hexagonal lithium iodate | HSE06 | theoretical minimum vertical gap between the valence and conduction bands 5.34 eV | bandgap calculated with spin–orbit coupling (SOC) 5.20 eV [observed: band gap = 4.43 eV (experimental indirect gap at room temperature)]
TlZn(CN)<sub>3</sub> in R-3c, #167 | HSE06 | theoretical minimum vertical gap between the valence and conduction bands 4.81 eV
sodium niobium nitride (NaNbN<sub>2</sub>) in R-3m, #166 | HSE06 | theoretical minimum vertical gap between the valence and conduction bands 2.23 eV
Li2CeI2Cl4 in C2/m | HSE06 | theoretical minimum vertical gap between the valence and conduction bands 2.04 eV
calcium titanium oxide (Ca<sub>2</sub>Ti<sub>3</sub>O<sub>8</sub>) in C2/m, #12 | HSE06 | theoretical minimum vertical gap between the valence and conduction bands 4.63 eV
Si<sub>5</sub>H<sub>4</sub> in Imma, #74 | HSE06 | theoretical minimum vertical gap between the valence and conduction bands 2.02 eV
zirconium fluoride (Zr<sub>3</sub>F<sub>11</sub>) in C2, #5 | r2SCAN | theoretical minimum vertical gap between the valence and conduction bands 0.09 eV
GeOCl<sub>2</sub> in Cmc2<sub>1</sub>, #36 | HSE06 | theoretical minimum vertical gap between the valence and conduction bands 5.98 eV
Cd2SnSiAs4 in I-4 | HSE06 | theoretical minimum vertical gap between the valence and conduction bands 0.92 eV
LiCuO in Cmme | HSE06 | theoretical minimum vertical gap between the valence and conduction bands 2.78 eV | density 4.65 g/cm³ | ΔE vs. competing phases 61 meV atom⁻¹
rubidium niobium telluride (Rb<sub>3</sub>NbTe<sub>4</sub>) in Pnma, #62 | HSE06 | theoretical minimum vertical gap between the valence and conduction bands 1.89 eV
Li8HfO6 in R-3 | HSE06 | theoretical minimum vertical gap between the valence and conduction bands 7.42 eV